Simulation summary

We ran HSE06 hybrid DFT on scheelite-type MoSrO4 [I41/a] and found that its computed direct gap Eg^dir is 5.22 eV. When hexagonal Sr3BO3P [P63/mmc] is calculated with r2SCAN meta-GGA, the mean atomic volume is 19 A^3/atom. Experimentally, Sr3BO3P (P63/mmc) has a volume of 19.02 Å³/atom (diffraction). We ran the study of a defect (r2SCAN, against HSE06's band edges) on the point defect N_i in monoclinic Sc3YO6 [P21/m] and found that its defect formation energy for a midgap Fermi level, minimized over the allowed atomic chemical potentials is 5.66 eV and its midgap interstitial formation energy E_form relative to the elemental phase is 4.63 eV. When the hexagonal ScLuO3 (11-20) surface [P63cm] is calculated with r2SCAN meta-GGA, the surface energy per unit area is 1.2 J/m2. When the monoclinic HgAg2GeTe3S (221) surface [Cm] is calculated with HSE06, as a correction to r2SCAN+rVV10 (remark: from the mean of two faces 0.4 eV apart), the IP (HSE06) is 5.54 eV and the hybrid-functional (HSE06) electron affinity at the most stable facet is 4.75 eV. We ran HSE06 hybrid DFT on rhombohedral GaGeSe [R-3m] and found that its formation energy per atom is -0.5 eV atom⁻¹. We ran HSE06 hybrid DFT on monoclinic BeAg2SiS4 [Pc] and found that its computed band-gap energy is 3.6 eV. We ran r2SCAN meta-GGA on rhombohedral Rb2PtBr6O18 [R-3] and found that its mean atomic volume is 16 A^3/atom. When pyrochlore Ta2Cd2O7 is calculated with r2SCAN meta-GGA, the surface oxygen vacancy formation energy is 2.06 eV. When rhombohedral Sn2Te3 [R-3m] is calculated with r2SCAN meta-GGA, the volumetric mass density is 6.28 g/cm³, the energy relative to competing phases is 2 meV per atom, the cohesive energy is 2.88 eV atom⁻¹ and the DOS at EF is 0.53 per eV per atom. When a neutral Ga vacancy in LuPtGa5 [P4/mmm] (Ga-rich) is calculated with r2SCAN meta-GGA, the E_form is 0.3 eV. When orthorhombic Nb16Ba3O23 [Cmmm] is calculated with r2SCAN meta-GGA, the bulk modulus B0 is 195 GPa. We ran r2SCAN meta-GGA on V5Ge3B [P63/mcm] (no spin) and found that its mean atomic volume is 13 A^3/atom. We ran r2SCAN meta-GGA on Mg2TiIr3 [Cmmm] and found that its mean atomic volume is 15 A^3/atom. When the monoclinic Ga2Ta3Zr2Ge2 (100) surface [P21/c] is calculated with r2SCAN meta-GGA, the electron work function is 4.8 eV. We ran PBE0 on Zr8Ge7OsO32 [C2] (remark: the magnetic order is undecided) and found that its magnetic moment per atom is 0.0 μB/atom. When interstitial H in Fe5Co [Cmmm] is calculated with r2SCAN meta-GGA, the interstitial hydrogen binding energy is -0.16 eV, the relaxation volume of one H interstitial is 2.6 Å³, the H-induced change in net cell magnetic moment (one atom added) is 0.09 μ_B and the drop in the cell's total magnetization with one H atom added is -0.09 μ_B. We ran r2SCAN+rVV10, harmonic on BiScSe3 [Pnma] and found that its min ω_opt(Γ) (r2SCAN, < 0 if imaginary) is 25 cm⁻¹, its highest optical phonon frequency at the Gamma point calculated with r2SCAN without LO/TO splitting is 283 cm⁻¹, its lowest wavenumber of the cell-doubling phonons calculated with r2SCAN (negative if imaginary) is 17 cm⁻¹, its softest unstable phonon frequency calculated with the r2SCAN functional (negative, or 0 if there is none) is 0 cm⁻¹, its highest frequency in the r²SCAN phonon dispersion is 288 cm⁻¹ and its mean vibrational frequency from the r²SCAN functional is 137 cm⁻¹. We ran RPBE on the rhombohedral Zn7Nb6 (0001) surface [R-3m] (remark: on the Nb side of (0001), next to Nb and Zn) and found that its RPBE dissociative adsorption energy of CO (adjacent fragments) is -2.08 eV. When monoclinic Ni2BaSb2 [C2/m] is calculated with r2SCAN+rVV10, the bulk modulus B0 is 58 GPa. When a dilute Ge impurity in hexagonal Ir2B [P63/mmc] is calculated with r2SCAN meta-GGA, the ΔH_sol(Ge) is 1.09 eV, the Ge dissolution enthalpy under solute-saturated conditions is 1.76 eV and the change in crystal volume on incorporating a single germanium impurity is 1.8 Å³. We ran r2SCAN meta-GGA on Y5Ru2 [C2/c] and found that its modulus of rigidity (G) is 27 GPa and its modulus of elasticity in tension is 71 GPa. When tetragonal In3Pt12Ti [P4/mmm] is calculated with r2SCAN meta-GGA, the formation energy per atom is -0.6 eV atom⁻¹. When tetragonal Bi2YO4Cl [P4/mmm] is calculated with r2SCAN meta-GGA, the bulk modulus B0 is 77 GPa.